[PBEsol] Ir2Pd [I4/mmm, no. 139]: volume = 14.3 Å³ per atom
[PBE] niobium(V) oxide [C2/m, no. 12]: volume = 18.3 Å³ per atom [experimental value: Nb2O5 (C2/c): volume = 11.91 Å³/atom (diffraction)]
[PBE] W5Mo2 [Fmmm]: volume = 16.1 Å³ per atom
[PBE+D3(BJ)] TaMoS2Se2 [P-6m2]: volume = 19.2 Å³ per atom
[MACE-MPA-0 (machine-learned potential)] AlGa3O6 [R3, no. 146], +1% biaxial strain in the (0001) plane: volume = 9.8 Å³ per atom
[PET-MAD-S 1.6 (machine-learned potential)] Ge3Si5 [P3m1, no. 156]: volume = 21.1 Å³ per atom
[MACE-MPA-0 (machine-learned potential)] Mg3SeTe2 [I-4m2]: volume = 31.7 Å³ per atom
[PBE+U] Co2NiBi6O18 [P321]: volume = 13.1 Å³ per atom